Computed values

Formula	Space group	System	Functional	Result	lab value
RbLuW2O8	P-3m1	-	r²SCANh	net spin moment 0.0 μ_B/atom	-
Li3Si	P42/mnm	-	GGA-PBE	mass density 1.09 g/cc; energy above the convex hull of competing phases 86 meV/atom; cohesive energy (E$_{coh}$) 2.52 eV per atom; DOS at the Fermi level 0.33 per eV per atom	-
CoF$_{2}$	#164	-	r²SCAN	calculated minimum direct energy gap 1.73 eV	-
B2 PtSc	#221	spin-paired calculation	r²SCAN	volume per atom 18 A^3/atom	PtSc (Pm-3m): volume = 17.48 Å³/atom (diffraction)